Computed values

| formula | symmetry | theory | remark | cell volume per atom [Å^3/atom] | experimental value |
|---|---|---|---|---|---|
| Ba₄SSe₃ | R3̄m | r2SCAN+D4 | - | 35.5 | - |
| Ba2SrMnS6 | Fm-3m | GGA-PBEsol | - | 24.9 | - |
| Ta₄Pt₄SiGe₃ | Cm | r2SCAN+SOC | - | 16.0 | - |
| NbVMo2F12 | I4/mmm | PET-OMat-S (machine-learned potential) | not the ground state | 18.0 | - |
| rock-salt LaTe | - | GGA-PBEsol | - | 32.6 | volume 32.91 Å³/atom (diffraction) |
| Sc3GaN4 | C2/c | PET-MAD-S 1.6 (machine-learned potential) | - | 10.9 | - |
| NpPd₂Si₂ | I4/mmm | r2SCAN meta-GGA | not the ground state | 17.3 | - |
| InGa3P3Sb | Pm | GGA-PBEsol | - | 23.4 | - |